Calculated properties

formula; symmetry; system; theory; remark; result; measured
Pr2HfS5; Pnma, No. 62; -; r²SCAN; -; formation energy -2.2 eV per atom; -
Pt5Ga3; Cmmm; (111) surface; r²SCAN; -; work function 4.9 eV; -
LiPtAl2(331) surface; Fm-3m, No. 225; -; r²SCAN; -; work function 3.7 eV; -
CuZn7Al7GeP8S8; Cm; -; r²SCANh; -; calculated band gap 1.6 eV; -
CsV3O8; P21/m, No. 11; -; r²SCAN+rVV10; -; "density 4.03 g/cm³; energy above competing phases -21 meV/atom; cohesive energy 5.78 eV/atom"; -
AlSbO4; I41md, No. 109; -; HSE06; -; calculated band gap 3.5 eV; -
Pt2Al3; P-3m1; (01-11) surface; r²SCAN; -; surface energy 1.3 J/m²; -
V7Ir; I4/mmm; (105) surface; r²SCAN; -; work function 4.0 eV; -
Cu18Au6TlTe; Cmcm, No. 63; -; r²SCAN; -; magnetic moment 0.0 μB per atom; -
NiRhSb2; Pnnm, No. 58; -; r²SCAN; -; volume 18 Å³ per atom; -
Ho3Ir; Pnma, No. 62; -; r²SCAN; -; volume 26 Å³ per atom; -
FeNiSn; F-43m, No. 216; -; r²SCAN; -; magnetic moment 1.3 μB per atom; -
BaW24Al6B24(001) surface; P-42m, No. 111; -; r²SCAN; -; work function 1.8 eV; -
TiMoTe4; C2/m, No. 12; -; r²SCAN+D4; -; "shear modulus 16 GPa; Young's modulus 40 GPa"; -
M'-YTaO4; P2/c; -; HSE06; -; calculated least direct gap 6.10 eV; YTaO4 (C2/c): band gap = 5.0 eV (transmittance)
PbCdI4(011) surface; P21/c, No. 14; -; r²SCAN+rVV10; -; surface energy 0.1 J/m²; -
Hf12TlPbGe4C6; P-6; -; r²SCAN; -; volume 17 Å³ per atom; -
Y3Pd5; Cmcm; -; r²SCAN; -; magnetic moment 0.0 μB per atom; -
AlCrO3; R3c, No. 161; -; HSE06; -; volume 9 Å³ per atom; -
Ca3CdO4; Cmmm; -; derived from a search for surface states (r²SCAN); may differ on a face or cut of like energy; share of the crystal's semilocal gap that the face keeps 81 %; -
La3YSi4O14; P1, No. 1; -; r²SCAN; -; bulk modulus 104 GPa; -
spinel CdSc2Se4; -; -; DD-r²SCANH with spin-orbit coupling; -; calculated band gap 1.5 eV; -
BiAlI4Br2; P-1, No. 2; -; r²SCAN+rVV10; -; "density 4.66 g/cm³; energy above competing phases 19 meV/atom; cohesive energy 2.66 eV/atom"; -
Zr31SbO64; I-4m2; -; HSE06; -; calculated band gap 2.8 eV; -